Calculated properties

compound & space group & system & method & remark & result & measured \\
\hline
Sc4AlGa3O12 & R3 & - & PBEsol & - & volume 11 Å³/atom & - \\
3R-WS2 & R3m & sheet, 1 layer & rSCAN & - & ionization energy 5.9 eV & WS2 (R3m): ionisation energy = 5.74 eV (film, 1 layer) \\
CsAl3 & F222, #22 & Sn replacing Al (SnAl) (4-fold site), substitution level 1/18 & LDA & doubtful: it includes the strain energy of another functional's geometry & substitution energy -0.4 eV & - \\
MgZn2O3 & P3m1, #156 & - & PBE & - & lattice constant a 3.290 Å; lattice constant c 15.72 Å & - \\
BiSbSe2Te & P2/m & - & PBE+D3(BJ) & - & hole mass (harmonic mean over directions) 0.125 m_e & - \\
Td-TaIrTe4 & - & 2D sheet, 2-layer slab & PBE & - & work function 4.2 eV & - \\
(100) MgPb surface & C2/m, #12 & slab thickness = 11.0 Å & LDA & doubtful & density of states within about 0.2 eV of the Fermi level 0.470 states/eV per atom & - \\
(111) Pd surface & Fm-3m, #225 & slab thickness = 9.0 Å & PBEsol & - & surface energy 1.7 J/m2 & Pd (fcc, Fm-3m): mean surface energy = 2.1 J/m² \\